| Compound | Symmetry | Case | Functional | Remark | Result | expt. |
|---|---|---|---|---|---|---|
| Cs2TlP7 | Cm, No. 8 | - | r²SCAN+rVV10 | - | crystal density 3.86 g cm⁻³; decomposition energy (negative if stable) 31 meV/atom; cohesive energy (E_coh) 3.23 eV per atom | - |
| γ-tellurium dioxide | - | (021) surface plane | DFT-r2SCAN | - | γ_surf 0.40 J/m2 | - |
| KNaLi2Mg2Si2S8 | P-4, No. 81 | temperature: 300 | Boltzmann equation in r²SCAN+rVV10 | - | direction-averaged lattice thermal conductivity κ_L at room temperature from dispersion-corrected r2SCAN 1.31 W m-1 K-1; minimum over directions of the lattice thermal conductivity κ_l at room temperature from r2SCAN Boltzmann transport 0.81 W m-1 K-1; ratio of largest to smallest principal lattice thermal conductivity at room temperature from the phonon Boltzmann equation at the r²SCAN level 1.92; mean relative phonon linewidth at room temperature (BTE, r2SCAN) 4.90 %; Wigner coherence term as a fraction of the total lattice thermal conductivity at room temperature (r2SCAN, Boltzmann transport) 30.00 % | - |
| C14 Laves phase ZrRu2 | - | (10-12) surface plane | DFT-r2SCAN | - | γ_surf 2.52 J/m2 | - |
| LiCa5Mg9P9S | P3m1, No. 156 | gap: G0W0, wavelength: 589, thickness: 500 | G0W0 from r²SCAN | - | calculated G0W0 band gap to which the spectrum is shifted 1.81 eV; calculated fundamental band gap from G₀W₀ 1.81 eV | - |
| Cs2HgSnTe4 | I-42m, No. 121 | - | r²SCAN+rVV10 | - | net spin moment 0.00 Bohr magnetons per atom | - |
| RuAl2 | I4/mmm, No. 139 | - | DFT-r2SCAN | - | calculated E_g 0.00 eV | RuAl2 (Fddd): band gap 0.3 eV (polycrystal, 95% dense, Arrhenius fit of resistivity above 500 K) |
| CoReN2 | P6_3/mmc, No. 194 | - | DFT-r2SCAN | - | crystal density 11.88 g cm⁻³; decomposition energy (negative if stable) 112 meV/atom; cohesive energy (E_coh) 5.39 eV per atom; Fermi-level density of states 0.29 per eV per atom | - |
| luzonite-type In0.25Ga0.75As | - | - | r²SCAN+rVV10 with independent particles and G0W0's gap | - | difference in optical absorption threshold between polarizations 0.00 eV; high-frequency dielectric constant ε_∞ in the independent-particle approximation 10.99; theoretical maximum solar cell efficiency for a film 30 nm thick 8.6 %; abs. coeff. (589 nm) 6.06 per μm | - |
| CoIrSi4 | I41/amd | - | DFT-PBEsol | - | bulk modulus B_0 189 GPa | - |
| LiLaMg2 | Fm-3m | (210) surface | DFT-r2SCAN | - | electron work function 2.89 eV | - |
| Rb2KAg9Au6 | Pnma, No. 62 | - | DFT-r2SCAN | - | cell volume per atom 23.9 A^3/atom | - |
| ThWO5 | P-1, No. 2 | - | r²SCANh | - | net spin moment 0.00 Bohr magnetons per atom | - |
| Ba8HfTi7O24 | I4mm, No. 107 | - | DFT-HSE06 | - | net spin moment 0.00 Bohr magnetons per atom | - |
| YMn2H | C2, No. 5 | - | DFT-r2SCAN | - | crystal density 5.37 g cm⁻³; cohesive energy (E_coh) 3.44 eV per atom | - |
| Ba4ScCrMo2O12 | R-3m, No. 166 | double counting: following, bands: r2scan, kelvin: 600 | r²SCAN+DMFT at 600 K, paramagnetic, with an assumed rate for phonons | - | dc resistivity ρ at T = 600 K (DMFT) 518 μΩ cm; DMFT Seebeck coefficient at 600 K -45 μV K⁻¹ | - |
| BC2N | R3m | (01-18) surface | DFT-r2SCAN | may be polar | γ_surf 3.33 J/m2 | - |
| Pt2ThSe4 | P4/mnc, No. 128 | - | DFT-r2SCAN | - | cell volume per atom 23.8 A^3/atom | - |
| trifluoramine oxide (NOF3) | Pnma, No. 62 | (010) surface plane | r²SCAN+rVV10 | - | ionization potential 9.99 eV | - |
| NaZnBr3 | R-3, No. 148 | - | DFT-r2SCAN | - | bulk modulus B_0 28 GPa | - |
| Fe5Co4Al | Amm2, No. 38 | - | DFT-r2SCAN | - | cell volume per atom 11.4 A^3/atom | - |
| 3R-copper gallium oxide | - | temperature: 300, mass of: Ga, mass: 114.8 | Boltzmann equation in r²SCAN, with Ga's mass set to 114.8 | - | average lattice thermal conductivity at room temperature (BTE, r2SCAN) with the atomic mass of one element changed 27.31 W m-1 K-1; lattice thermal conductivity along the most conductive direction at room temperature (BTE, r2SCAN, atomic mass of one element changed) 38.72 W m-1 K-1; lattice thermal conductivity along the least conductive direction at room temperature (BTE, r2SCAN, one element's atomic mass modified) 21.61 W m-1 K-1; κ_lat anisotropy ratio (max/min) at room temperature from the r2SCAN phonon BTE with mass substitution on a single element 1.79; isotopically pure average lattice thermal conductivity at room temperature (r2SCAN, BTE, one element's mass changed) 27.89 W m-1 K-1; mean phonon Γ/ω at room temperature (r2SCAN BTE, atomic mass of one species altered) 1.56 % | - |
| YBiAl2O6 | Pmn21 | - | DFT-r2SCAN | - | net spin moment 0.00 Bohr magnetons per atom | - |
| TaWB2 | Amm2, No. 38 | - | DFT-r2SCAN | - | net spin moment 0.00 Bohr magnetons per atom | - |